First-principles data

When monoclinic Ti4GeSi7 (space group C2) is calculated with DFT-r2SCAN, the unit-cell edge length a is 4.816 Å, the unit-cell edge length b is 8.269 Å, the cell parameter along the c axis is 8.564 Å and the interaxial angle β in the conventional cell is 90.04 °.

We ran DFT-PBEsol on tetragonal Ag2O8IBr (space group I-4) and found that its unit-cell edge length a is 5.214 Å and its cell parameter along the c axis is 11.93 Å.

When a freestanding sheet of Sc4Se3Te3 is calculated with DFT-PBE, the unit-cell edge length a is 4.016 Å, the unit-cell edge length b is 6.970 Å and the distance between the outermost atomic planes is 6.795 Å.

When HfSSe (space group P63mc) is calculated with PBE+D3(BJ), the unit-cell edge length a is 3.571 Å, the cell parameter along the c axis is 12.35 Å, the density ρ is 7.047 g/cc, the average nearest-neighbor distance ⟨d_NN⟩ is 2.600 Å and the mean interlayer spacing ⟨d⟩ is 6.176 Å.

When hexagonal RbMgBO3 (space group P63/mmc) is calculated with DFT-r2SCAN, the unit-cell edge length a is 5.334 Å and the cell parameter along the c axis is 5.656 Å.

When trigonal GeSi2C2Sn (space group P3m1) is calculated with DFT-r2SCAN, the unit-cell edge length a is 3.509 Å and the cell parameter along the c axis is 8.730 Å.

When rhombohedral Cd5S3Se2 (space group R3m) is calculated with DFT-PBEsol, the unit-cell edge length a is 4.194 Å and the cell parameter along the c axis is 51.46 Å.

When trigonal Ta6CN2 (space group P312) is calculated with DFT-r2SCAN, the unit-cell edge length a is 5.331 Å and the cell parameter along the c axis is 4.923 Å.

We ran DFT-r2SCAN on Te-site Sb (SbTe) in a sheet of CuTe (copper monotelluride) (site fraction 1/16) and found that its unit-cell edge length a is 3.259 Å, its unit-cell edge length b is 3.963 Å, its distance between the outermost atomic planes is 3.925 Å, its ⟨d⟩ from the doped site to its 4 NNs is 2.677 Å and its change in the in-plane area per atom is -0.636 %.

We ran DFT-PBEsol on S-site Bi (BiS) in trigonal Se3S (space group P31) (site fraction 1/9) and found that its unit-cell edge length a is 8.185 Å, its cell parameter along the c axis is 4.977 Å, its ⟨d⟩ from the doped site to its 2 NNs is 2.760 Å and its volumetric strain based on volume per atom is 1.150 %.

When wurtzite cadmium telluride is calculated with DFT-PBE, the unit-cell edge length a is 4.658 Å, the cell parameter along the c axis is 7.639 Å, the density ρ is 5.552 g/cc, the average nearest-neighbor distance ⟨d_NN⟩ is 2.855 Å and the min. internuclear distance is 2.855 Å. When CdTe (P63mc) is measured, a = 4.6, c = 7.5 Å (wurtzite) and the density is 5.9 g/cm³ (wurtzite, 300 K).

We ran DFT-PBEsol on W-site vanadium in tetragonal WMoO6 (space group P4cc) (site fraction 1/4) and found that its unit-cell edge length a is 5.241 Å, its cell parameter along the c axis is 7.988 Å, its ⟨d⟩ from the doped site to its 5 NNs is 1.828 Å and its volumetric strain based on volume per atom is 2.213 %.

We ran DFT-r2SCAN on tetragonal LaBi2O4Cl (space group P4/mmm) and found that its unit-cell edge length a is 3.953 Å and its cell parameter along the c axis is 9.157 Å. Experiment gives LaBi2O4Cl (P4/mmm) a = 3.955, c = 9.127 Å (X-ray and neutron powder diffraction).

When Pd substituting for Pt in Pt2Ru3 (space group I4/mmm) (under -0.8% of biaxial strain in the (001) plane, 10% Pd) is calculated with DFT-PBE, the unit-cell edge length a is 2.698 Å, the cell parameter along the c axis is 19.73 Å, the ⟨d⟩ from the doped site to its 12 NNs is 2.776 Å and the volumetric strain based on volume per atom is -0.130 %.

We ran DFT-PBE on Ti-site In (InTi) (site 2 of 2) in tetragonal Pb3ZrTi2O9 (space group P4mm) (site fraction 1/4) and found that its unit-cell edge length a is 3.931 Å, its cell parameter along the c axis is 14.36 Å, its mean dopant–nearest-neighbour distance is 2.084 Å and its volumetric strain based on volume per atom is 2.985 %.

We ran DFT-PBE on CrSi (space group P63/mmc) and found that its unit-cell edge length a is 4.149 Å, its cell parameter along the c axis is 4.656 Å, its density ρ is 3.831 g/cc, its average nearest-neighbor distance ⟨d_NN⟩ is 2.328 Å and its min. internuclear distance is 2.328 Å. In experiments on CrSi (P213), the density is 5.43 g/cm³ (pycnometry).

When Pb-site In (InPb) (site 1 of 2) in monoclinic Pb2WMoO8 (space group C2) (site fraction 1/4) is calculated with DFT-PBE, the unit-cell edge length a is 7.736 Å, the unit-cell edge length b is 12.22 Å, the cell parameter along the c axis is 5.456 Å, the ⟨d⟩ from the doped site to its 8 NNs is 2.629 Å and the volumetric strain based on volume per atom is -1.770 %.

When P-site Ge (GeP) (site 1 of 3) in rhombohedral Ga4P3As (space group R3m) (site fraction 1/12) is calculated with DFT-PBEsol, the unit-cell edge length a is 3.888 Å, the cell parameter along the c axis is 38.30 Å, the ⟨d⟩ from the doped site to its 4 NNs is 2.405 Å and the volumetric strain based on volume per atom is 0.811 %.

We ran DFT-PBE on trigonal Si2GeSn (space group P3m1) and found that its unit-cell edge length a is 4.093 Å and its cell parameter along the c axis is 6.821 Å.

When Fe2CoAl (space group P4/mmm) is calculated with DFT-PBEsol, the unit-cell edge length a is 2.709 Å, the cell parameter along the c axis is 6.175 Å, the density ρ is 7.242 g/cc, the average nearest-neighbor distance ⟨d_NN⟩ is 2.436 Å and the min. internuclear distance is 2.411 Å.

When Ag-site Mn (MnAg) in delafossite LuAgO2 (space group R-3m) (site fraction 1/7) is calculated with DFT-PBEsol, the unit-cell edge length a is 3.400 Å, the cell parameter along the c axis is 18.36 Å, the ⟨d⟩ from the doped site to its 2 NNs is 1.867 Å and the volumetric strain based on volume per atom is -0.600 %.

We ran DFT-PBE on A15 Mo3Si (space group Pm-3n) and found that its unit-cell edge length a is 4.908 Å. In the lab, Mo3Si (Pm-3n) shows a = 4.89 Å (cubic).

When AlSb (space group P3m1) (under +1% of biaxial strain in the (0001) plane) is calculated with DFT-PBE, the unit-cell edge length a is 4.438 Å and the cell parameter along the c axis is 7.202 Å.

We ran DFT-PBEsol on monoclinic CoNiSi4 (space group C2/m) and found that its unit-cell edge length a is 12.54 Å, its unit-cell edge length b is 3.778 Å, its cell parameter along the c axis is 6.550 Å, its density ρ is 5.002 g/cc, its average nearest-neighbor distance ⟨d_NN⟩ is 2.298 Å and its interaxial angle β in the conventional cell is 100.1 °.

We ran DFT-PBEsol on BaC2N2S2 (space group C2/c) and found that its unit-cell edge length a is 10.41 Å, its unit-cell edge length b is 6.713 Å, its cell parameter along the c axis is 8.410 Å, its density ρ is 2.865 g/cc, its average nearest-neighbor distance ⟨d_NN⟩ is 1.542 Å and its interaxial angle β in the conventional cell is 90.06 °. When it is measured, a = 10.188, b = 6.872, c = 8.522 Å (diffraction, on the paper's own axes).

We ran DFT-PBE on orthorhombic Pt10AuAlP2 (space group Pmmm) and found that its unit-cell edge length a is 3.910 Å, its unit-cell edge length b is 7.088 Å, its cell parameter along the c axis is 7.901 Å, its density ρ is 16.96 g/cc, its average nearest-neighbor distance ⟨d_NN⟩ is 2.519 Å and its mean nearest-neighbour (NN) distance of phosphorus for a coordination number of 8 is 2.442 Å.

When monoclinic Sn4S5Te3 (space group Cm) is calculated with DFT-PBEsol, the unit-cell edge length a is 13.25 Å, the unit-cell edge length b is 7.398 Å and the cell parameter along the c axis is 7.774 Å.

We ran DFT-PBEsol on tetragonal AgInFe4O8 (space group I-4m2) and found that its unit-cell edge length a is 6.003 Å and its cell parameter along the c axis is 8.875 Å.

We ran DFT-PBEsol on RuO2 (space group Pa-3) and found that its unit-cell edge length a is 4.819 Å, its density ρ is 7.897 g/cc, its average nearest-neighbor distance ⟨d_NN⟩ is 1.973 Å and its min. internuclear distance is 1.973 Å. As measured, it has a = 4.859 Å (time-of-flight neutron powder diffraction). As measured, RuO2 (tetragonal, P42/mnm) has a density of 6970 kg/m³, or 6.97 g/cm³ (298 K).

When MgZnO2 (space group Cmmm) is calculated with DFT-PBEsol, the unit-cell edge length a is 7.741 Å, the unit-cell edge length b is 7.802 Å, the cell parameter along the c axis is 3.274 Å, the density ρ is 4.088 g/cc, the average nearest-neighbor distance ⟨d_NN⟩ is 1.947 Å and the min. internuclear distance is 1.941 Å.

We ran DFT-PBE on tetragonal CaCo2Ge2 (space group I4/mmm) and found that its unit-cell edge length a is 3.978 Å, its cell parameter along the c axis is 10.37 Å, its density ρ is 6.134 g/cc, its average nearest-neighbor distance ⟨d_NN⟩ is 2.496 Å and its min. internuclear distance is 2.339 Å. As measured, CaCo2Ge2 (I4/mmm) has a = 4, c = 10.33 Å.

We ran DFT-PBEsol on Lu-site Zr (ZrLu) (next to 6 Sb) in cubic Lu4Sb3P (space group Pm-3m) (site fraction 1/16) and found that its unit-cell edge length a is 5.860 Å, its ⟨d⟩ from the doped site to its 6 NNs is 2.897 Å and its volumetric strain based on volume per atom is -0.904 %.